First-principles data

compound; symmetry; system; experiment; functional; volume [Å³/atom]
monoclinic Mn2GeCl6; C2/m; spins parallel; -; DFT-LDA; 21.6
Ag8In; I4/mmm; -; -; DFT (PBEsol); 17.1
Mo4Au3O12; Im-3; +2% biaxial strain in the (001) plane; -; DFT (PBEsol); 12.0
Zn2HgSe3; P1; -; -; r²SCAN+rVV10; 22.1
C14H14I6Sn; Cc; at 3 GPa; C14H14I6Sn (Cc) at ambient pressure: volume = 16.88 Å³/atom (300 K, diffraction); r2SCAN meta-GGA; 14.1
Sr2TeI2; P-3m1; -; -; r²SCAN+rVV10; 42.2
rhombohedral TiNb5Ge3; R3; -; -; DFT (PBEsol); 17.6
tetragonal Ga5Al2Sb7; I-4m2; -; -; DFT (PBEsol); 28.8
Cs2MoI3Br3; P-3m1; -2% biaxial strain in the (0001) plane; -; PET-OMat-S (machine-learned potential); 41.1
hexagonal Pb3Si3N8; P-6; -1.6% biaxial strain in the (0001) plane; -; PET-MAD-S 1.6 (machine-learned potential); 13.5
monoclinic Pb4Ge7C5; Pm; -; -; PET-MAD-S 1.6 (machine-learned potential); 19.9
cubic S; Pm-3m; -; S (Fddd): volume = 25.76 Å³/atom (298 K, diffraction); DFT (PBEsol); 16.4
tetragonal K2GeBr4; I4/mmm; -; -; PET-MAD-S 1.6 (machine-learned potential); 35.0
Ti4ZrTe10; P-3m1; -; -; r²SCAN+D3(BJ); 27.6
orthorhombic Sr2Sb2O7; Cmcm; -; -; DFT (PBEsol); 14.0
pretulite (ScPO4); -; +0.8% uniaxial strain along [100]; unstrained ScPO4 (I41/amd): volume = 10.50 Å³/atom (diffraction); DFT (PBEsol); 10.5